| Crystal | Space group | Case | Method | Remark | Result | experiment |
|---|---|---|---|---|---|---|
| TiTaSn4 | I4/mcm, no. 140 | neutral tin self-interstitial (Sn_{i}), 24-atom cell, from the pure elements | r2SCAN+SOC | - | E_form 2.11 eV | - |
| BaCu2Al (010) | Pmmn, no. 59 | 6.9 Å film | HSE06 | doubtful: it includes the strain energy of another functional's geometry | surface energy 0.84 J/m2 | - |
| Cd3HgS2Se2 | R3m | (11-20) surface, 4.2 Å film | HSE06 | - | surface energy 0.23 J/m2 | - |
| CaHfV2O8 | I-4m2, no. 119 | - | PBEsol | - | V/N 12.3 Å³ per atom | - |
| Mg5CuO6 | C2/m, no. 12 | gold on the copper site (AuCu), 1 in 4 | r2SCAN | - | ΔE_sub 3.05 eV | - |
| CaRhSn2 (001) | Cmcm, no. 63 | 11.2 Å film | HSE06 | - | work function φ 4.08 eV | - |
| TlCuPSe3 | P21/c, no. 14 | indium on the thallium site (InTl), 1 in 8 | LDA | doubtful: it includes the strain energy of another functional's geometry | ΔE_sub 0.21 eV | - |
| Hf2ZrVS8 | P2/m, no. 10 | - | r2SCAN | - | DOS near E_F (about ±0.4 eV) 0.243 states/eV per atom; spin polarization near E_F 72.96 %; largest single-site spin moment (m_max) 1.233 μB | - |
| Zr8CrFe2Pt | C222 | - | r2SCAN | - | magnetic moment per atom 0.22 Bohr magnetons per atom | - |
| Hf3Ti3CuTe2 | P-62m, no. 189 | - | HSE06 | - | DOS near E_F (about ±0.4 eV) 0.429 states/eV per atom; mixing enthalpy with respect to P-62m Hf6CuTe2 and P-62m Ti6CuTe2 58.78 meV per atom | - |
| MgCdSTe | I212121, no. 24 | arsenic on the sulfur site (AsS), 1 in 8 | PBEsol | - | total magnetization of the cell 1 μB; largest single-site spin moment (m_max) 0.329 μB | - |
| InAlAsSb | Pmmn | (100) surface, 22.5 Å film | r2SCAN | doubtful | DOS near E_F (about ±0.2 eV) 0.334 states/eV per atom | - |
| Mg4AuZn3 | R-3m, no. 166 | - | r2SCAN | - | DOS near E_F (about ±0.4 eV) 0.281 states/eV per atom | - |
| RuNi2Cu | P4/mmm, no. 123 | - | MACE-MPA-0 (machine-learned potential) | - | B_0 188 GPa | - |
| orthorhombic lanthanum gallate | Pnma, no. 62 | - | HSE06 | - | a-axis length 5.507 Å; lattice parameter b 7.780 Å; c-axis length 5.505 Å | a = 3.875 Å (perovskite, on the paper's own axes) |
| BaCoGa6 | P4/mmm | Zn substituting for Ga (next to 5 Ga), 16.7% Zn | r2SCAN+rVV10 | - | DOS near E_F (about ±0.4 eV) 0.542 states/eV per atom | - |
| Hf4TaN4 | I4/m | (100) surface, 14.0 Å film | r2SCAN | - | surface energy 2.32 J/m2 | - |
| CaMgAsO4F | C2/c | P substituting for As, 1 in 4 | PBEsol | - | ΔE_sub -3.85 eV | - |
| M'-type gadolinium tantalate (010) | - | 16.4 Å film | PBEsol | - | surface energy 0.73 J/m2 | - |
| MgCdS2 (010) | Pmmn, no. 59 | 15.9 Å film | WC | doubtful: it includes the strain energy of another functional's geometry | surface energy 0.51 J/m2 | - |
| barium aluminate | P6322, no. 182 | lead on the aluminum site (PbAl), 25% Pb | r2SCAN | - | calculated maximum bandgap in the neighbourhood of the Fermi energy 2.407 eV; calculated occupied-unoccupied gap 0.262 eV | BaAl2O4 (P63): optical gap = 6.5 eV (roughly, at 10 K, by ultraviolet excitation spectroscopy, on a powder) |
| CoNi2Al2 | I4/mmm, no. 139 | - | r2SCAN+rVV10 | - | V/N 11.2 Å³ per atom | - |
| CsCeCuS3 | Cmcm, no. 63 | thorium on the cerium site (ThCe), 1 in 6 | SevenNet-0+D3(BJ) (machine-learned potential) | - | ΔE_sub -0.65 eV | - |
| MgAg2TeSe4 | Imma, no. 74 | neutral selenium-on-silver antisite (SeAg) (site 1 of 2), 32-atom cell, from the pure elements | r2SCAN | doubtful | E_form 0.65 eV | - |